DFT results

NiRuAl (P3m1, #156) by MACE-MPA-0 (machine-learned potential) => formation energy per atom -0.20 eV atom⁻¹
face-centered cubic Pt, -1.6% strain applied along the [110] axis by PW91 => V/N 15.6 Å³ per atom; vs expt.: unstrained Pt (Fm-3m): volume 15.09 Å³/atom (diffraction)
zinc-blende AlAs (F-43m), at 2 GPa by PBEsol => cell length a 5.630 angstrom, theoretical density 3.792 g/cm3, avg. NN distance r_NN 2.438 angstrom, shortest bond length from Al to its first coordination sphere 2.438 angstrom, maximum distance from Al to its first-shell neighbors 2.438 angstrom, (V − V_0)/V_0 -2.582 %; vs expt.: AlAs (F-43m) at ambient pressure: a = 5.66 Å (298 K); AlAs (cubic, F-43m) at ambient pressure: density 3.76 g/cm³ (300 K)
LaAuGe (P63mc), +1.6% uniaxial strain along [0001], other dimensions held by r2SCAN => strain energy 1.810 meV per atom, uniaxial tensile stress (negative in compression) 1.339 GPa
CrB-type NiB by PBEsol => room-temperature resistivity 10.2 uOhm cm; vs expt.: resistivity 50 μΩ cm (295 K)
Sb2AlNAs2 (I-4m2, #119) by PET-MAD-S 1.6 (machine-learned potential) (remark: doubtful: it relaxed to a cell whose proportions differ from the given one's by over 8%) => formation energy per atom 0.30 eV atom⁻¹
KI (Fm-3m, #225) by PET-OMAD-S (machine-learned potential) => V/N 43.0 Å³ per atom; vs expt.: volume 44.09 Å³/atom (diffraction)
AlNbC2 (P-6m2) by r2SCAN => lowest q = 0 optical phonon frequency ν_opt (minus sign if imaginary) 234.1 cm^-1